Q: What does r2SCAN+rVV10 give for Si2CN4 in Aea2 (+2.4% uniaxial strain along [100])?
A: The energy relative to the unstrained cell is 3.219 meV/atom and the uniaxial stress, positive in tension is 3.302 GPa.

Q: What does r²SCAN give for ordered Mg0.5Zn0.5S in Pna21?
A: The volume is 21.1 Å³ per atom.

Task: estimate the GGA-PBEsol result for Sc2PbTiO6 in R3 (remark: without LO-TO splitting).
Answer: highest zone-center phonon 676 cm⁻¹

Task: estimate the PET-OMat-S (machine-learned potential) result for Na2YLiI5Br in P1.
Answer: bulk modulus 10 GPa

Q: What does HSE give for Ti2TaMo3 in Cmmm (+2% uniaxial strain along [100], other dimensions held)?
A: The density of states within about 0.2 eV of the Fermi level is 1.233 states/eV per atom.

Q: What does LAK give for layered LiRhO2 in R-3m?
A: The volume is 9.8 Å³ per atom.

Task: estimate the WC result for YCo2Ge2 in I4/mmm (+3% biaxial strain in the (001) plane).
Answer: calculated band gap 0.00 eV

Q: What does HSE give for Au5Sn2 in P4/mmm (remark: doubtful: it includes the strain energy of another functional's geometry)?
A: The formation energy is 0.01 eV per atom.

Task: estimate the r2SCAN+D3(BJ) result for VMo6 in R-3m.
Answer: density of states within about 0.2 eV of the Fermi level 0.493 states/eV per atom

Task: estimate the GGA-PBEsol result for HfAu2Cu in P4/mmm.
Answer: volume 16.4 Å³ per atom

Task: estimate the r²SCAN result for Sr2CaSnTe2Se2 in P2/m.
Answer: volume 32.3 Å³ per atom

Q: What does HSE give for In2GaBAs4 in Pmm2 (remark: doubtful: it includes the strain energy of another functional's geometry)?
A: The formation energy is -0.14 eV per atom.

Task: estimate the r2SCAN+D3(BJ) result for Zr3S4Se2 in P3m1.
Answer: lowest optical phonon at the zone centre (negative if imaginary) 22.82 cm⁻¹

Task: estimate the vdW-DF-C09 result for yttrium niobate (YNbO4) in Cmcm (remark: doubtful: it includes the strain energy of another functional's geometry).
Answer: formation energy -3.25 eV per atom

Q: What does GGA-PBEsol give for lanthanum oxybromide (LaOBr) in P4/nmm (remark: without LO-TO splitting)?
A: The highest zone-center phonon is 445 cm⁻¹.

Q: What does MACE-MPA-0 (machine-learned potential) give for ordered LaAl0.5Ga0.5 in Pm?
A: The highest zone-centre vibration of the computed cell is 208.2 cm⁻¹ and the energy of mixing from LaGa and LaAl in the Cmcm structure is -5.323 meV/atom.

Q: What does GGA-PBEsol give for Si3GeSn2 in I-4m2 (+2% biaxial strain in the (001) plane)?
A: The lowest optical phonon at the zone centre (negative if imaginary) is 63.05 cm⁻¹, the mean lattice thermal conductivity at 300 K is 41.13 W/(m K), the lattice thermal conductivity across the c axis at 300 K is 46.05 W/(m K) and the mean lattice thermal conductivity at 300 K with a single isotope of each element is 50.62 W/(m K).

Task: estimate the GGA-PBEsol result for Ba4FeCuO6 in C2/m.
Answer: shear modulus (Hill average) 34.56 GPa, Young's modulus (Hill average) 90.94 GPa, largest spin moment on one atom 2.391 μB, Poisson's ratio (Hill average) 0.316, longitudinal speed of sound in a polycrystal 4.538 km/s and transverse speed of sound in a polycrystal 2.355 km/s

Q: What does DFT-LDA give for ordered NbMo2.5W0.5 in I4/mmm (remark: doubtful: it includes the strain energy of another functional's geometry)?
A: The energy of mixing from NbW3 and NbMo3 in the P4/mmm structure is -10.95 meV/atom.

Q: What does OFR2 give for HfZrPtTe6 in Cm (remark: doubtful: the gap is so narrow that the bands may be crossed or inverted)?
A: The calculated band gap is 0.14 eV.

Q: What does r2SCAN+SOC give for La2RuSe in P4/mmm?
A: The formation energy is -1.10 eV per atom.

Q: What does GAM give for Sc2AlN3 in I4/mmm?
A: The lowest optical phonon at the zone centre (negative if imaginary) is -77.18 cm⁻¹.

Task: estimate the GGA-PBEsol result for CuAu-ordered Ga0.5Al0.5N (+2.25% shear strain between [100] and [001]).
Answer: energy relative to the unstrained cell 2.800 meV/atom and shear stress 3.645 GPa

Task: estimate the GGA-PBEsol result for BaV2PdO8 in P-3 (+2% biaxial strain in the (11-20) plane).
Answer: volume 14.4 Å³ per atom

Task: estimate the PET-OMat-S (machine-learned potential) result for Li9NTe3 in Pm-3m.
Answer: longitudinal speed of sound in a polycrystal 4.287 km/s, transverse speed of sound in a polycrystal 2.588 km/s and elastic Debye temperature 328.9 K

Q: What does r²SCAN give for RuIr4 in R-3m?
A: The density of states within about 0.2 eV of the Fermi level is 0.868 states/eV per atom.

Task: estimate the GGA-PBEsol result for AuAgIn4 in P4/mmm.
Answer: formation energy -0.14 eV per atom

Task: estimate the r²SCAN result for molybdenum diarsenide (MoAs2) in C2/m (started as C2/m).
Answer: lattice constant a 9.072 Å, lattice constant b 3.327 Å, lattice constant c 7.745 Å, density 8.014 g/cm³, mean distance to the nearest neighbour 2.545 Å and β of the conventional cell 119.4 °
Measurements on it find a = 9.064, c = 7.718 Å (monoclinic, single crystal, X-ray diffraction, on the paper's own axes).

Task: estimate the PET-MAD-S 1.6 (machine-learned potential) result for Ga7P5Sb2 in R3m.
Answer: shear modulus (Hill average) 41.15 GPa, Young's modulus (Hill average) 102.6 GPa, elastic constant C11 125.2 GPa, elastic constant C12 38.98 GPa, elastic constant C13 33.39 GPa and elastic constant C33 146.4 GPa

Q: What does r2SCAN+D3(BJ) give for SrSb2Sc2O7 in R32?
A: The electron effective mass is 1.36 electron masses.

Q: What does r²SCAN give for Na3H2F in Immm?
A: The formation energy is -1.17 eV per atom.

Q: What does M06-SX give for ordered In0.75Al0.25Sb in Pmm2?
A: The calculated smallest direct gap is 0.806 eV.